DFT (PBE) gives PbPtF₆ (R3̄) a volume of 14.2 Å³/atom.

r2SCAN+rVV10 gives NaH₂BS₃O₁₂ (C2) a volume of 14.2 Å³/atom.

r2SCAN meta-GGA predicts that Tl₃TaTe₄ (I4̄3m) has a density of 7.30 g/cm³, an energy above competing phases of -28 meV/atom and a cohesive energy of 3.31 eV/atom.

r2SCAN meta-GGA predicts that ZrOsB (P6̄2m) has a formation energy of -0.70 eV/atom.

r2SCAN meta-GGA gives PdSn2 (Fm-3m) a formation energy of -0.34 eV/atom. Measurements on PdSn2 (I41/acd) find a formation enthalpy of -150 kJ/mol (at 300 K, by direct drop calorimetry).

rev-vdW-DF2 gives Na₂SnGeF₆ (Pm) a volume of 16.4 Å³/atom.

r2SCAN+rVV10 gives Lu2HgTe4 (Fd-3m) a volume of 33.7 Å³/atom.

r2SCAN meta-GGA gives Ac₃Pt₄Si (P6̄) a volume of 26.3 Å³/atom.

r2SCAN+rVV10 predicts that NaLaS₂ (R3̄m) has a net magnetic moment of 0.00 μB/atom.

r2SCAN meta-GGA predicts that CdGeO3 ilmenite (R-3) has a net magnetic moment of 0.00 μB/atom.

r2SCAN meta-GGA gives LiMgGaF₆ (P4₂nm) a bulk modulus of 86 GPa.

r2SCAN+rVV10 predicts that KLiSc₂Se₄ (R3̄m) has a formation energy of -1.86 eV/atom.